DFT results

We ran r2SCAN on SrLi3 [Fm-3m] (remark: doubtful: it includes the strain energy of another functional's geometry) and found that its mixing enthalpy (reference states: Sr and Li, both in space group Im-3m) is 59.15 meV atom⁻¹. When N_C in alpha-tantalum hemicarbide (1 in 9) is calculated with r2SCAN, the unit cell dimension a is 3.111 Å, the c is 4.936 Å, the average distance from the dopant site to its 6 nearest neighbors is 2.194 Å and the relative change in mean atomic volume is -0.359 %. When the (11-20) surface of Ag2Al5 [R-3m] (4.3 Å film) is calculated with r2SCAN (remark: doubtful: it includes the strain energy of another functional's geometry), the surface energy per unit area is 1.0 J m-2. When the (1 0 0) monoclinic sodium nickel oxide surface (10.0 Å film) is calculated with PBEsol, the theoretical E_gap is 0.0 eV. When a 2D form of monoclinic Hf1 S2 Se2 Sn1 [P2/m, No. 10] (3 layers) is calculated with PBE, the workfunction is 6.0 eV. We ran PBE+D3(BJ) on V_S⁰ (site 2 of 3) in trigonal Mo1 S3 Se1 Ta1 [P3m1, No. 156] (24-atom cell) and found that its density of electronic states g(E) within roughly 0.4 eV on either side of the Fermi level is 0.421 states/eV per atom. We ran LAK on Co3Pt2Ni3 [P4mm] (remark: doubtful: it includes the strain energy of another functional's geometry) and found that its ΔH_f is -0.1 eV/atom. We ran MACE-MPA-0 (machine-learned potential) on V_N⁰ in tetragonal Ge1 N4 Si2 [I-42d, No. 122] (28-atom cell, from the pure elements) and found that its defect formation energy is 3.4 eV. Measurements on bulk InP (zinc blende, F-43m) find a band gap of 1.34 eV (300 K). We ran PBE+D3(BJ) on the (1 1 0) zinc-blende indium phosphide surface [F-43m, No. 216] (6.3 Å film) and found that its theoretical E_gap is 0.7 eV. We ran HSE06@PBE on the (1 0 1) tetragonal thallium indium diselenide surface [I4/mcm, No. 140] (7.8 Å film) and found that its EA is 3.4 eV. In the lab, bulk NaCl (Fm-3m) shows a band gap of 8.5 eV. We ran revPBE on the (1 1 0) rock-salt sodium chloride surface (4.0 Å film) and found that its theoretical direct gap E_g,dir is 4.614 eV. When antifluorite rubidium selenide [Fm-3m, No. 225] is calculated with HSE06@PBE, the theoretical direct gap E_g,dir is 3.076 eV. When triclinic Al4 Ga1 In2 O12 Sc1 [P1, No. 1] is calculated with PBEsol, the ΔH_f is -2.6 eV/atom. When the (11-20) surface of MgZnO2 [P3m1] (9.9 Å film) is calculated with PBE+D3(BJ) (remark: doubtful: it includes the strain energy of another functional's geometry), the surface energy per unit area is 1.4 J m-2. When the (010) surface of Cu2SnS3 [Cc] (11.4 Å film) is calculated with HSE06, the EA is 4.6 eV. When monoclinic Al1 Cu2 Ga2 In1 O8 [Pm, No. 6] is calculated with PBE, the density of electronic states g(E) within roughly 0.4 eV on either side of the Fermi level is 0.324 states/eV per atom, the spin polarization near E_F is -59.77 %, the max. atomic spin moment m_s is 0.589 Bohr magnetons and the mixing energy relative to InGaCuO4 and AlGaCuO4 in the R3m structure is 2.742 meV atom⁻¹. When Zn_Li in antifluorite lithium sulfide (1 in 32) is calculated with PBEsol (remark: doubtful: the moment doesn't fit the electron count, so bands are partly filled on this k-mesh), the total spin magnetic moment of the cell is 0.706 Bohr magnetons and the max. atomic spin moment m_s is 0.008 Bohr magnetons. We ran PET-OMat-S (machine-learned potential) on the (11-20) rhombohedral Al3 Ga2 P1 Sb4 surface [R3m, No. 160] (6.4 Å film) and found that its surface energy per unit area is 0.5 J m-2. When dyscrasite (Ag3Sb) [Pmm2, No. 25] is calculated with LDA, the density of electronic states g(E) within roughly 0.4 eV on either side of the Fermi level is 0.267 states/eV per atom. We ran r2SCAN on Se_P (site 2 of 2) in orthorhombic As2 B5 P3 [Imm2, No. 44] (1 in 9) and found that its unit cell dimension a is 3.300 Å, its unit-cell edge length b is 16.41 Å, its c is 4.651 Å, its average distance from the dopant site to its 4 nearest neighbors is 2.122 Å and its relative change in mean atomic volume is 1.316 %. We ran r2SCAN on In_Pt in C15 CaPt2 [Fd-3m, No. 227] (1 in 16) and found that its unit cell dimension a is 7.701 Å, its average distance from the dopant site to its 6 nearest neighbors is 2.711 Å and its relative change in mean atomic volume is 1.670 %. When the (11-20) rhombohedral ordered Mg0.4Cd0.6Te surface [R3m, No. 160] (6.9 Å film) is calculated with SevenNet-0 (machine-learned potential), the surface energy per unit area is 0.2 J m-2. When the (11-20) rhombohedral ordered W0.5Mo0.5B2 surface [R3m, No. 160] (9.0 Å film) is calculated with PBE (remark: doubtful: it includes the strain energy of another functional's geometry), the surface energy per unit area is 3.1 J m-2. We ran HSE06@PBE on the (1 0 0) orthorhombic Ag1 Li2 Sb1 surface [Cmcm, No. 63] (8.1 Å film) and found that its theoretical direct gap E_g,dir is 0.817 eV.